Simulation summary

[HSE06] SnMnZn (space group P4/nmm) (remark: not the ground state; without LO-TO splitting): maximum zone-center phonon frequency (no LO-TO splitting) = 201 cm⁻¹
[r2SCAN] ordered In₀.₅Al₀.₅N (space group R3m) (remark: without LO-TO splitting): maximum zone-center phonon frequency (no LO-TO splitting) = 792 cm⁻¹
[rVV10] TiMoS2Te2 (space group P3m1), +4.5% shear strain between [11-20] and [0001] (remark: without LO-TO splitting): maximum zone-center phonon frequency (no LO-TO splitting) = 374 cm⁻¹
[PBEsol] Rh2PtInB (space group P4/mmm) (remark: without LO-TO splitting): maximum zone-center phonon frequency (no LO-TO splitting) = 611 cm⁻¹
[PBEsol] VScN₂ (space group R3̄m), fixed ScTiN₂ cell (remark: without LO-TO splitting): maximum zone-center phonon frequency (no LO-TO splitting) = 607 cm⁻¹
[r2SCAN] PdBaSiGe₂ (space group I4mm), (100) plane strained biaxially by +3% (remark: without LO-TO splitting): maximum zone-center phonon frequency (no LO-TO splitting) = 257 cm⁻¹
[r²SCAN+D3(BJ)] ZrTeHBr (space group R3m) (remark: without LO-TO splitting): maximum zone-center phonon frequency (no LO-TO splitting) = 1065 cm⁻¹
[HISS] ZnRh₂Ba₂ (space group R3̄m) (remark: without LO-TO splitting): maximum zone-center phonon frequency (no LO-TO splitting) = 221 cm⁻¹
[r²SCAN+D3(BJ)] ScInN2 (space group P4/nmm) (remark: without LO-TO splitting): maximum zone-center phonon frequency (no LO-TO splitting) = 611 cm⁻¹
[PBEsol] Ti₂ZrB₆ (space group R3̄m) (remark: without LO-TO splitting): maximum zone-center phonon frequency (no LO-TO splitting) = 889 cm⁻¹
[HSE06] BiCuLi₂ (space group Cmcm) (remark: without LO-TO splitting): maximum zone-center phonon frequency (no LO-TO splitting) = 348 cm⁻¹
[r2SCAN] HgZn4Te5 (space group I-4m2), +2.4% shear strain between [100] and [001] (remark: without LO-TO splitting): maximum zone-center phonon frequency (no LO-TO splitting) = 194 cm⁻¹
[PET-OMat-S (machine-learned potential)] Ag2Rh5 (space group I4/mmm), +2% uniaxial strain along [001] (remark: without LO-TO splitting): maximum zone-center phonon frequency (no LO-TO splitting) = 216 cm⁻¹
[HSE06+D3(BJ)] 1T-niobium diselenide, P = 8 GPa (remark: without LO-TO splitting): maximum zone-center phonon frequency (no LO-TO splitting) = 354 cm⁻¹
[PBEsol] ordered In₀.₆Ga₀.₄Sb (space group R3m) (remark: without LO-TO splitting): maximum zone-center phonon frequency (no LO-TO splitting) = 210 cm⁻¹
[MACE-MPA-0+D3(BJ) (machine-learned potential)] BiAlSe₃ (space group C2/m) (remark: without LO-TO splitting): maximum zone-center phonon frequency (no LO-TO splitting) = 349 cm⁻¹
[HSEsol] FrCs3I4 (space group Cmmm) (remark: without LO-TO splitting): maximum zone-center phonon frequency (no LO-TO splitting) = 65 cm⁻¹
[PBEsol] Ga₃CdCa (space group I4̄m2) (remark: without LO-TO splitting): maximum zone-center phonon frequency (no LO-TO splitting) = 249 cm⁻¹
[PBEsol] ZrGeO4 (space group I41/a), at 15 GPa (remark: without LO-TO splitting): maximum zone-center phonon frequency (no LO-TO splitting) = 819 cm⁻¹ [lab value: ZrGeO4 (I41/a) at ambient pressure: highest zone-centre phonon = 802 cm⁻¹ (powder, Raman spectroscopy)]
[r2SCAN] ZrSrAs₂O₈ (space group C2/m), P = 8 GPa (remark: without LO-TO splitting): maximum zone-center phonon frequency (no LO-TO splitting) = 958 cm⁻¹
[HSE06] Ag₂Pb₂SeTeF₂ (space group P4mm) (remark: without LO-TO splitting): maximum zone-center phonon frequency (no LO-TO splitting) = 239 cm⁻¹
[PBEsol] Y2OSeF2 (space group R-3m) (remark: without LO-TO splitting): maximum zone-center phonon frequency (no LO-TO splitting) = 541 cm⁻¹
[rigid-ion Morse (force field)] Sc₂Ba₂O₅ (space group P4/mmm) (remark: without LO-TO splitting): maximum zone-center phonon frequency (no LO-TO splitting) = 843 cm⁻¹
[PET-OMat-S (machine-learned potential)] VAgBaKSe₄ (space group I4̄) (remark: without LO-TO splitting): maximum zone-center phonon frequency (no LO-TO splitting) = 312 cm⁻¹
[MACE-MPA-0 (machine-learned potential)] NbHf₂LuO₈ (space group I4̄) (remark: without LO-TO splitting): maximum zone-center phonon frequency (no LO-TO splitting) = 780 cm⁻¹
[PET-OMat-S (machine-learned potential)] Sr₂LiNS (space group P4/mmm) (remark: without LO-TO splitting): maximum zone-center phonon frequency (no LO-TO splitting) = 570 cm⁻¹
[SevenNet-0 (machine-learned potential)] GaZr₂Sb₃ (space group P4̄m2), +1.2% shear, axes [100] and [001] (remark: without LO-TO splitting): maximum zone-center phonon frequency (no LO-TO splitting) = 171 cm⁻¹
[r²SCAN+D3(BJ)] MgTe (space group R-3m), +0.5% biaxial strain in the (0001) plane (remark: without LO-TO splitting): maximum zone-center phonon frequency (no LO-TO splitting) = 257 cm⁻¹
[PBEsol] Mo₂B₃ (space group Imm2) (remark: without LO-TO splitting): maximum zone-center phonon frequency (no LO-TO splitting) = 815 cm⁻¹
[HSE06] ordered Mg₀.₂₅Cd₀.₅Hg₀.₂₅Se₀.₂₅Te₀.₇₅ (space group Cm) (remark: without LO-TO splitting): maximum zone-center phonon frequency (no LO-TO splitting) = 266 cm⁻¹
[r2SCAN] ordered MnFeHf₀.₅Zr₀.₅Si₂ (space group C222), +1.8% shear, axes [010] and [001] (remark: without LO-TO splitting): maximum zone-center phonon frequency (no LO-TO splitting) = 514 cm⁻¹
[HSE06+D3] H₅NI₂ (space group Imm2) (remark: without LO-TO splitting): maximum zone-center phonon frequency (no LO-TO splitting) = 3298 cm⁻¹